Calculated properties

When LuAu2In [Fm-3m] is calculated with LDA, the DOS within ~0.2 eV of EF is 0.385 states/eV per atom and the Fermi velocity averaged over the Fermi surface is 9.028 10⁵ m/s.

We ran LDA on RuNbSe₄ [P6̄m2] and found that its DOS within ~0.2 eV of EF is 0.802 states/eV per atom.

When La4AgAlSn2 [C2/m] is calculated with revPBE, the DOS within ~0.2 eV of EF is 0.835 states/eV per atom.

We ran PBE on rock-salt InTe (ε_biax = +0.5% in the (001) plane) and found that its DOS within ~0.2 eV of EF is 0.507 states/eV per atom, its strain-induced change in total energy is 0.326 meV/atom and its mean in-plane stress (negative in compression) is 0.324 GPa.

We ran rSCAN on LaO₂ [Fm3̄m] (at p = 4 GPa) and found that its DOS within ~0.2 eV of EF is 1.783 states/eV per atom and its Fermi velocity averaged over the Fermi surface is 1.740 10⁵ m/s.

We ran PBE+D3(BJ) on KZn₂Al₂ [I4/mmm] and found that its DOS within ~0.2 eV of EF is 0.476 states/eV per atom.

We ran LDA on a sheet of TiSnTaTe₆ and found that its DOS within ~0.2 eV of EF is 0.375 states/eV per atom.

When InNbS4 [P-6m2] is calculated with PBE+D3(BJ), the DOS within ~0.2 eV of EF is 0.959 states/eV per atom.

When Sr₂ZrNbO₆ [Amm2] (at p = 2 GPa) is calculated with PBEsol (remark: doubtful), the DOS within ~0.2 eV of EF is 0.209 states/eV per atom.

We ran r2SCAN on Sr₂N [R3̄m] and found that its DOS within ~0.2 eV of EF is 0.289 states/eV per atom and its Fermi velocity averaged over the Fermi surface is 5.166 10⁵ m/s.

When beta-FeB [Pnma] (spins alternating (010) planes) is calculated with AM05, the DOS within ~0.2 eV of EF is 0.967 states/eV per atom, the maximum local spin moment is 0.932 μ_B and the total energy with respect to the ferromagnetically initialised solution is 64.41 meV per Fe atom. Experimentally, FeB (Pnma) has an ordered moment of 1.1 μB (for Fe, 4 K, magnetisation).

When Sr₂BiNbO₆ [P4/mmm] is calculated with PBE, the DOS within ~0.2 eV of EF is 0.119 states/eV per atom.

When LaPd₂Ge₂ [I4/mmm] is calculated with optB88-vdW, the DOS within ~0.2 eV of EF is 0.547 states/eV per atom.

When Hf₂TiCN₂ [P3m1] is calculated with TPSS, the DOS within ~0.2 eV of EF is 0.301 states/eV per atom.

When As [Cmce] (uniaxial strain ε = +3% along [001]) is calculated with PBE+D3(BJ), the DOS within ~0.2 eV of EF is 0.063 states/eV per atom, the strain-induced change in total energy is 1.380 meV/atom and the uniaxial stress (tension positive) is 0.685 GPa.

When PtNi₃Ge₄ [Pm] is calculated with PW91, the DOS within ~0.2 eV of EF is 0.358 states/eV per atom.

When LiBi [P4/mmm] is calculated with LAK, the DOS within ~0.2 eV of EF is 0.333 states/eV per atom, the Fermi velocity averaged over the Fermi surface is 13.01 10⁵ m/s, the direction-averaged ωp is 8.349 eV, the in-plane Drude plasma frequency is 9.411 eV, the c-axis Drude plasma frequency is 5.654 eV and the directionally averaged resistivity–mean free path product is 10.38 10⁻¹⁶ Ω m².

We ran r2SCAN on Mo [P6₃/mmc] and found that its DOS within ~0.2 eV of EF is 1.176 states/eV per atom, its Fermi velocity averaged over the Fermi surface is 5.406 10⁵ m/s and its energy relative to the face-centred cubic (fcc) structure is 15.57 meV/atom.

When a sheet of SnCuO₂ (uniaxially strained in-plane by +2.4%, normal to a shortest lattice vector) is calculated with revPBE+D3(BJ)+U (remark: doubtful), the DOS within ~0.2 eV of EF is 0.340 states/eV per atom.

We ran optB88-vdW on ReSSe [R3m] and found that its DOS within ~0.2 eV of EF is 0.980 states/eV per atom and its Fermi velocity averaged over the Fermi surface is 2.380 10⁵ m/s.

We ran r2SCAN on Lu4Se3S [Pm-3m] (remark: doubtful) and found that its DOS within ~0.2 eV of EF is 0.394 states/eV per atom.

We ran WC on FeTi [Pm-3m] (remark: doubtful) and found that its DOS within ~0.2 eV of EF is 0.283 states/eV per atom.

When A15 Ta₃Si [Pm3̄n] is calculated with revPBE, the DOS within ~0.2 eV of EF is 1.099 states/eV per atom.

We ran PBE on WMo₂ [Fmmm] and found that its DOS within ~0.2 eV of EF is 0.572 states/eV per atom and its Fermi velocity averaged over the Fermi surface is 7.306 10⁵ m/s.